First-principles data

Calculations on Cr2ZnMgO8 [C2/m, #12] with r²SCAN yield an energy of formation of -2.03 eV per atom.
With VASP (PBEsol, Makov-Payne), we obtain for the Ge point defect in the Al38Ga10N48 host a (+/−) depth of 0.0155 eV, a correlation energy U of 0.0721 eV and an optical ionisation energy of 1.58 eV.
With RPBE, we obtain for the (110) surface of Heusler Pd2HfAl [Fm-3m] an adsorption energy of C by RPBE of 1.56 eV.
With r2SCAN+rVV10, we obtain for ordered SrBr1.5Cl0.5 [Pn-3m, #224] a net moment of 0.00 μB per atom.
Calculations on CdSrOS [P6_3mc, #186] with r²SCAN yield a volume of 21.6 Å³ per atom.
Calculations on CaLa2Ir3Sn3 [Amm2] with PBE yield a net moment of 0.00 μB per atom.
Calculations on the (001) surface of ThUSi [P4/nmm] with r²SCAN yield a surface energy of 1.02 J/m².
With r²SCAN, we obtain for the (0001) surface of RbAu4Sn5 [P-6m2] a surface energy of 0.37 J/m².
With VASP (PBE, rigid bands), we obtain for H|Ge1Si1|H at +0.5% strain with 9×10¹² holes per cm² a Stark shift of the gap of 29 meV, a gate voltage of -0.655 V and a capacitance-equivalent thickness of 1.72 nm.
With r²SCAN, we obtain for Ti2Al3LiO9 [P3, #143] a flatness of the equilibrium shape of 1.09.
Calculations on ScBa3Te2S3 [P6_3/mcm, #193] with r2SCAN+rVV10 yield a net moment of 0.00 μB per atom.
With r2SCAN+rVV10, we obtain for Rb2ZrO2S [Cmcm] a calculated band gap of 3.73 eV.
Calculations on Zn5Bi2Si4F36 [P-3, #147] with DD-RSH-CAM yield a calculated band gap by DD-RSH-CAM of 8.83 eV.
Calculations on antiperovskite AuCa3N with r2SCAN+rVV10 yield an energy of formation of -0.85 eV per atom.
With HSE06, we obtain for ordered W0.5Mo0.5O3 [P-1, #2] a calculated band gap of 3.13 eV.
With r2SCAN+rVV10, we obtain for ordered Sn0.5Ge0.5Te [R3m, #160] a volume of 29.5 Å³ per atom.
Calculations on Cu2O, doped with 10^16.6 cm⁻³ Sr, grown at 620 °C with anion share 0.8 with VASP (PBEsol with hybrid band edges) yield a log10 of the compensating charge per cm³ of 18.14.
With HSE (33% exact exchange) with PBEsol spin-orbit shift, we obtain for CdTe with dopant densities of 10^17.3 cm⁻³ for As and 10^16.8 cm⁻³ for Cl after growth at 400 °C with anion share 0.2 an acceptor level of 0.0821 eV.
Calculations on TiReP [P-62m] with r²SCAN yield an energy of formation of -0.89 eV per atom.
Calculations on PtK2F6 [Pnnm, #58] with r2SCAN+rVV10 yield an energy of formation of -2.41 eV per atom. Measurements on PtK2F6 (P-3m1) find a formation enthalpy of -2055 kJ/mol, or -2.367 eV per atom (at 298 K, by solution calorimetry).
Calculations on Cd3SiO5 [P4/nmm, #129] with r²SCAN yield a net moment of 0.00 μB per atom.
Calculations on BaCs2KrO2 [R-3m, #166] with HSE06 yield a calculated least direct gap of 1.87 eV.
With HSE06, with the vacuum from r2SCAN+rVV10, we obtain for the tetragonal GaAgS2(110) surface an ionisation energy by HSE06 of 6.51 eV and an electron affinity by HSE06 at the most stable face of 4.15 eV.
With HSE06+D3, we obtain for Sn5Ga2In2S16 [P-3m1, #164] an energy of formation of -0.60 eV per atom.